{"formula": "CdS", "case": "(11-20) film, about 8 Å thick, with Te for the outermost S", "xc": "HSE03", "calculated band gap [eV]": 2.58}
{"formula": "HfTaSi4 (hafnium tantalum silicide)", "sg": "P2_1/m, #11", "xc": "DFT (PBEsol)", "density [g/cm³]": 8.578, "mean distance to the nearest neighbour [Å]": 2.534, "lattice constant a [Å]": 7.208, "lattice constant b [Å]": 3.611, "lattice constant c [Å]": 7.247, "β of the conventional cell [°]": 104.5}
{"formula": "Sb2SeTe2", "sg": "R3m, #160", "xc": "PBE+D3", "calculated smallest direct gap [eV]": 0.203, "experiment": "Sb2SeTe2 (alloy, R-3m): band gap = 0.24 eV (300 K, infrared transmission)"}
{"formula": "Ga2TeSe", "sg": "R3m, #160", "case": "2D sheet, 3 layers", "xc": "HSE06@PBE", "remark": "doubtful", "electron affinity [eV]": 4.49}
{"formula": "Ti3CN2", "sg": "I4/mmm, #139", "case": "(001) surface plane, 6.4 Å film", "xc": "PET-OMAD-S (machine-learned potential)", "surface energy [J/m²]": 1.32}
{"formula": "InGaSTe", "sg": "Pmn2_1, #31", "xc": "PBE0@PBE", "calculated smallest direct gap [eV]": 2.187}
{"formula": "rhombohedral Sb2Se3", "sg": "R-3m, #166", "case": "2D sheet, 1 layer", "xc": "DFT-LDA", "ionization energy [eV]": 5.43, "experiment": "Sb2Se3 (orthorhombic, Pbnm setting, Pnma): ionisation energy = 5.13 eV ((100) face, XPS valence band edge and secondary electron cut-off)"}
{"formula": "intermetallic Cu2Ag3Al", "sg": "P2/m, #10", "xc": "r2SCAN meta-GGA", "density of states within about 0.4 eV of the Fermi level [states/eV per atom]": 0.278}